{"compound": "ZrVRu₂", "space_group": "P4/mmm, #123", "method": "PET-OMat-S (machine-learned potential)", "elastic stiffness coefficient c44 [GPa]": 46.74, "Poisson's ratio (Voigt–Reuss–Hill average)": 0.368, "longitudinal wave speed cL in a polycrystal [km/s]": 5.455, "aggregate shear-wave velocity VS [km/s]": 2.496, "elastic-constant Debye temperature TD [K]": 335.4}
{"compound": "tin monosulfide", "space_group": "Cmc2₁, #36", "system": "under an applied pressure of 2 GPa", "method": "hybrid DFT (HSE06)", "calculated smallest direct gap [eV]": 1.254, "expt.": "SnS (orthorhombic puckered-layer (Pmcn), Pnma) at ambient pressure: smallest direct gap = 1.28 eV (300 K, polarized reflection/transmission)"}
{"compound": "SbAlF6", "space_group": "R-3", "method": "vdW-DF2", "V/N [Å^3/atom]": 14.0}
{"compound": "AlB2-type niobium diboride", "space_group": "P6/mmm, #191", "system": "(10-10) in-plane biaxial strain of -1.6%", "method": "PBEsol+SOC", "electronic DOS in a window of about ±0.2 eV centered on the Fermi energy [states/eV per atom]": 0.314, "avg. Fermi velocity vF [10⁵ m/s]": 8.567, "strain energy [meV/atom]": 10.00, "avg. in-plane stress (+ = tension) [GPa]": -11.31}
{"compound": "dizirconium silicide", "space_group": "I4/mcm, #140", "method": "hybrid DFT (HSE06)", "remark": "without LO-TO splitting", "highest optical phonon frequency at Γ [1/cm]": 342}
{"compound": "GaAs", "space_group": "P42/mnm", "method": "r2SCAN+D4", "calculated smallest direct gap [eV]": 1.083, "expt.": "GaAs (F-43m): band gap = 1.43 eV (bulk)"}
{"compound": "La₂FeNiO₆", "space_group": "R-3, #148", "method": "DFT-PBEsol", "ΔEf [eV/atom]": -2.38}
{"compound": "KLuO₂", "space_group": "P6₃/mmc, #194", "method": "DFT-PBEsol", "calculated smallest direct gap [eV]": 3.622}
{"compound": "CdSn₄O₅", "space_group": "I-4m2, #119", "method": "DFT-PBEsol", "remark": "without LO-TO splitting", "highest optical phonon frequency at Γ [1/cm]": 357}
{"compound": "BaCuIn₃", "space_group": "Pm-3m, #221", "method": "DFT (r2SCAN)", "density [g/cm3]": 6.489, "⟨dNN⟩ [Å]": 2.808, "unit cell dimension a [Å]": 5.187, "average Cu-site bond length (6 nearest neighbors) [Å]": 2.593}
{"compound": "MoNbCN", "space_group": "P2₁/m, #11", "method": "DFT-PBEsol", "lowest optical phonon frequency at Γ (imaginary shown as negative) [1/cm]": 124.5}
{"compound": "YRu2Ga2B", "space_group": "P4/mmm", "method": "DFT-PBEsol", "remark": "without LO-TO splitting", "highest optical phonon frequency at Γ [1/cm]": 604}
{"compound": "KCaI₂Br", "space_group": "P1, #1", "system": "+3% biaxial strain parallel to (001), zero out-of-plane strain", "method": "PET-MAD-S 1.6+D3(BJ) (machine-learned potential)", "strain energy [meV/atom]": 7.760, "avg. in-plane stress (+ = tension) [GPa]": 0.949}
{"compound": "PoTe₃Cl₄", "space_group": "Cm, #8", "method": "PET-MAD-S 1.6+D3(BJ) (machine-learned potential)", "ΔEf [eV/atom]": -0.50}
{"compound": "Cu2GeTe3", "space_group": "Imm2", "method": "hybrid DFT (HSE06)", "electronic DOS in a window of about ±0.2 eV centered on the Fermi energy [states/eV per atom]": 0.064}
{"compound": "CdCu₂SnTe₃Se", "space_group": "Cm, #8", "method": "HSEsol", "V/N [Å^3/atom]": 27.9}
{"compound": "MoPt2-type VPt2", "space_group": "Immm", "system": "-2.25% biaxial strain in the (010) plane, other dimensions held", "method": "DFT (r2SCAN)", "electronic DOS in a window of about ±0.2 eV centered on the Fermi energy [states/eV per atom]": 0.598, "avg. Fermi velocity vF [10⁵ m/s]": 5.330, "strain energy [meV/atom]": 28.47, "avg. in-plane stress (+ = tension) [GPa]": -14.96}
{"compound": "MgSc2In", "space_group": "Fm-3m", "method": "PET-OMAD-S (machine-learned potential)", "remark": "without LO-TO splitting", "highest optical phonon frequency at Γ [1/cm]": 250}
{"compound": "VMoC", "space_group": "P31m, #157", "method": "WC", "electronic DOS in a window of about ±0.2 eV centered on the Fermi energy [states/eV per atom]": 0.607}
{"compound": "Mn2AlGe", "space_group": "I4mm", "system": "+1% uniaxial strain along [110]", "method": "DFT-PBEsol", "remark": "doubtful: the average over energy may be far from the value at the Fermi level itself, and can even change the other way", "electronic DOS in a window of about ±0.2 eV centered on the Fermi energy [states/eV per atom]": 0.637}
{"compound": "Ag₂HgSnS₄", "space_group": "I-42m, #121", "method": "hybrid DFT (HSE06)", "calculated smallest direct gap [eV]": 1.010, "mh* (harmonic average over directions) [m_0]": 0.323, "expt.": "Ag2HgSnS4 (wurtzite-stannite, Pmn21): band gap = 1.32 eV"}
{"compound": "LuTeCl", "space_group": "P4/nmm, #129", "method": "WC", "electron band mass [m_0]": 0.35}
{"compound": "CdGa₂HfO₆", "space_group": "P-3m1, #164", "method": "SevenNet-l3i5+D3(BJ) (machine-learned potential)", "V/N [Å^3/atom]": 11.9}
{"compound": "Fr₂RhF₅", "space_group": "P4/mmm, #123", "method": "rMS-RPBEl", "net magnetic moment μ [μB/atom]": 0.00}
{"compound": "Na2LiInBr2Cl4", "space_group": "P1", "method": "DFT (LDA)", "V/N [Å^3/atom]": 24.2}
{"compound": "ordered Cs₀.₂₅Rb₀.₂₅Li₀.₅Br₀.₇₅Cl₀.₂₅", "space_group": "Amm2, #38", "method": "DFT (r2SCAN)", "maximum zone-centre vibrational frequency of the computational cell [1/cm]": 346.9, "ΔH_mix relative to CsRbLi₂Br₄ (Amm2) and CsRbLi₂Cl₄ (Amm2) [meV/atom]": 9.438}
{"compound": "Cs₃AuCl₂", "space_group": "I4/mmm, #139", "method": "DFT (r2SCAN)", "density [g/cm3]": 4.142, "⟨dNN⟩ [Å]": 3.507, "unit cell dimension a [Å]": 5.013, "lattice constant c [Å]": 21.27, "average Cl-site bond length (6 nearest neighbors) [Å]": 3.535}
{"compound": "CrSi2", "space_group": "P4/mmm", "method": "WC", "remark": "not the ground state", "net magnetic moment μ [μB/atom]": 0.52}
{"compound": "Sr₂HgGe", "space_group": "Fm-3m, #225", "method": "hybrid DFT (HSE06)", "remark": "doubtful: it includes the strain energy of another functional's geometry", "ΔEf [eV/atom]": -0.57}
{"compound": "V₃C₂N", "space_group": "Immm, #71", "system": "+1.5% biaxial strain parallel to (001), zero out-of-plane strain", "method": "DFT (r2SCAN)", "remark": "without LO-TO splitting", "highest optical phonon frequency at Γ [1/cm]": 673}
{"compound": "β-gallium(III) selenide", "method": "hybrid DFT (HSE06)", "V/N [Å^3/atom]": 25.4, "expt.": "volume = 24.56 Å³/atom (diffraction)"}
{"compound": "LaZn₂P₂", "space_group": "I4/mmm, #139", "system": "at the lattice parameters of LaCu₂P₂", "method": "WC", "electronic DOS in a window of about ±0.2 eV centered on the Fermi energy [states/eV per atom]": 0.341}